1. B4 magnesium monosulfide: PBE0@PBE computed electronic band gap 5.1 eV
2. Pb₂TiSnO₆ [P4/mmm, #123]: GGA-PBE enthalpy of formation -1.7 eV per atom
3. AuAgHg2 [Pmm2], -0.75% biaxial strain in the (001) plane: PET-OMAD-S (machine-learned potential) average volume per atom 19 A^3/atom
4. WO3 [Pm-3m], +0.75% biaxial strain in the (110) plane: GW (G₀W₀@PBE) computed minimum vertical band gap 2.012 eV [lab value: unstrained WO3 (P21/c): smallest direct gap = 3.5 eV (direct optical gap, photoelectrochemical)]
5. Mg₅In [P-62m, #189]: GGA-PBEsol (remark: doubtful) electronic DOS in a window of about ±0.2 eV centered on the Fermi energy 0.447 states/eV per atom
6. Ta₂As₃P [Cm, #8]: GGA-PBEsol shortest As–X distance (X in the first shell) 2.410 Å, maximum distance from As to its first-shell neighbors 3.003 Å
7. TiNb₃Si₂C₆ [P3m1, #156]: r2SCAN meta-GGA average volume per atom 13 A^3/atom
8. Sc3InN4 [R-3m], +0.8% biaxial strain in the (0001) plane: GGA-PBE strain energy 1.933 meV/atom, average in-plane normal stress (+ tensile, − compressive) 3.430 GPa
9. MnFeGe₂ [P2₁, #4], -1.6% [100] uniaxial strain: DFT-LDA electronic DOS in a window of about ±0.2 eV centered on the Fermi energy 0.901 states/eV per atom, spin polarisation in the vicinity of the Fermi level -42.80 %, largest atomic spin magnetic moment 1.815 μB
10. disilver sulfide [Cmcm, #63], relaxed from Cmc2_1: GGA-PBEsol relative energy vs. the Cmcm polymorph 0.58 meV/atom
11. Mg4CoPt4Sn6 [R3m]: GGA-PBE average volume per atom 21 A^3/atom
12. LuCoMnO₄ [R3m, #160]: PET-OMat-S (machine-learned potential) compression modulus 150 GPa
13. TiVGe₂Si₂ [F222, #22], applied [001]–[100] shear of +1.12%: MACE-MPA-0 (machine-learned potential) strain energy 0.654 meV/atom, tangential stress 1.305 GPa
14. ScAlN2 [R-3m]: HSE06 hybrid DFT computed electronic band gap 1.6 eV
15. TiVGe₄ [F222, #22]: revPBE enthalpy of formation -0.2 eV per atom
16. NiAs-type titanium monoarsenide, (0001)-plane biaxial strain: +0.8%: GGA-PBE lowest Γ-point phonon frequency excluding acoustic modes (imaginary reported as negative) 184.2 cm^-1
17. La₂Mn₂O₃Se₂ [I4/mmm, #139]: MS2 largest atomic spin magnetic moment 4.289 μB [lab value: ordered moment = 4.147 μB (for Mn, 6 K, neutron powder diffraction)]
18. In₃Ga₂AlP₆ [Cm, #8], +2% [100] uniaxial strain: PBEsol+D3(BJ) average electron effective mass 0.09 mₑ
19. buetschliite (K₂CaC₂O₆), (0001)-plane biaxial strain: -1%: DFT-LDA average volume per atom 13 A^3/atom [lab value: unstrained K2CaC2O6 (R-3m): volume = 13.76 Å³/atom (diffraction)]
20. Au [C2/m]: GGA-PBE electronic DOS in a window of about ±0.2 eV centered on the Fermi energy 0.286 states/eV per atom, average Fermi velocity 13.73 10⁵ m/s
21. TiMoN2 [P-3m1]: GGA-PBEsol crystallographic density D_x 7.442 g/cm^3, mean NN distance 2.126 Å, cell parameter a 2.831 Å, unit-cell edge length c 5.525 Å, average of the 6 shortest interatomic distances from the Ti site 2.112 Å
22. h-boron nitride, +2.4% [1-100] uniaxial strain: GFN1-xTB (tight binding) average volume per atom 9 A^3/atom [lab value: unstrained BN (P63/mmc): volume = 9.04 Å³/atom (diffraction)]
23. In3Al2N2Sb3 [Imm2]: GGA-PBE enthalpy of formation 0.0 eV per atom
24. KScHf₂O₆ [Amm2, #38]: MACE-MPA-0+D3(BJ) (machine-learned potential) (remark: without LO-TO splitting) top zone-centre optical mode 802 cm^-1